Computed values

Q: What does r²SCAN give for NiRh4Ge2 (R-3m)?
A: The volume is 14.1 Å³/atom.

Q: What does r²SCAN give for a ZrTa₁₁Si₂₄(021) slab (C2)?
A: The surface energy is 2.25 J/m2.

Q: What does DD-RSH-CAM with spin-orbit coupling give for MgCd4Te5 (I-4m2)?
A: The calculated band gap is 2.02 eV.

Task: estimate the r²SCAN result for NaNi₂O₄ (P2/m).
Answer: net moment 0.00 μB/atom

Task: estimate the r²SCAN+rVV10 result for Sc₂BiTe (Pbcm).
Answer: bulk modulus 67 GPa

Task: estimate the BEEF-vdW, on RPBE's structures result for a TaIrSi(210) slab (Pnma).
Answer: adsorption energy of H by BEEF-vdW -0.50 eV

Q: What does r²SCAN give for the (101) surface of MgS2O7 (P-1)?
A: The surface energy is 0.34 J/m2.

Q: What does r²SCAN give for Y₄SiN₃ (P6₃/mmc)?
A: The density is 5.27 g/cm³, the energy above competing phases is 115 meV/atom, the cohesive energy is 6.02 eV/atom and the states at Fermi level is 0.14 per eV per atom.

Q: What does r²SCAN give for scandium(III) selenite (P6₃/m)?
A: The depth of the self-trapped hole's level is 2.11 eV and the hole self-trapping energy is 0.83 eV.

Q: What does r²SCAN give for an ordered Sr₀.₁₂₅Ca₀.₈₇₅TiO₃(110) slab (I4̄m2)?
A: The surface energy is 1.16 J/m2.

Task: estimate the r²SCAN+U result for YFeW₂O₈ (P1̄).
Answer: energy of formation -2.51 eV/atom

Task: estimate the r²SCAN result for an Au₂Ge(100) slab (Pbcn).
Answer: surface energy 0.35 J/m2

Task: estimate the r²SCAN+U result for the (111) surface of cubic Y2O3 (Ia-3) (remark: with the H2O and NH3 split).
Answer: adsorption energy of H2O on a metal or metalloid ion less that of NH3 -0.96 eV

Q: What does r²SCAN+rVV10 give for BiScTeO₆ (P3̄1c)?
A: The density-of-states mass of the electrons is 0.56 mₑ, the density-of-states mass of the holes is 0.64 mₑ, the electrons' least distance to the next band, among the states near their edge is 0.85 eV, the electron mass in the lightest direction is 0.51 mₑ, the electron mass in the heaviest direction is 0.77 mₑ and the distance from the electrons' edge to the other spin's is 0.00 eV.

Task: estimate the a search for surface states (r²SCAN) result for SnB4O7 (Pmn21).
Answer: calculated semilocal surface band gap 2.80 eV

Q: What does r²SCAN give for a Ti₆PtBi(110) slab (Pm3̄)?
A: The surface energy is 1.85 J/m2.

Task: estimate the r²SCAN+rVV10 result for Ba₂CdS₃ (Pnma).
Answer: volume 27.9 Å³/atom
Experimentally, Ba2CdS3 (Pnma) has a volume of 27.77 Å³/atom (diffraction).

Q: What does r²SCAN+rVV10 give for Ag₂ZnSnSe₃S (Cm)?
A: The share of the equilibrium shape on its main form of face is 17 %.

Task: estimate the r²SCAN result for a HfSi₂O₆(112̄) slab (C2/c).
Answer: surface energy 1.50 J/m2

Q: What does r²SCAN give for KLaSiO₄ (P2₁/c) (spin-paired calculation)?
A: The energy of formation is -3.19 eV/atom.

Q: What does r²SCAN give for ScBC (P6₃/mmc)?
A: The density is 4.20 g/cm³, the energy above competing phases is 45 meV/atom, the cohesive energy is 6.60 eV/atom and the states at Fermi level is 0.12 per eV per atom.

Task: estimate the r²SCAN result for a FeCoGe₄(010) slab (Cmmm).
Answer: work function 4.89 eV

Q: What does HSE give for Lu₁₅ScV₁₆O₆₄ (I4̄m2)?
A: The calculated band gap is 4.45 eV.

Q: What does r²SCAN+rVV10 give for ZrCoIn (Pmma)?
A: The largest atomic moment is 1.20 μB, the magnetisation is 0.00 T, the size of the spin polarisation at Fermi level is 0.00 % and the lead of parallel spins over the best other order is -42 meV per magnetic atom.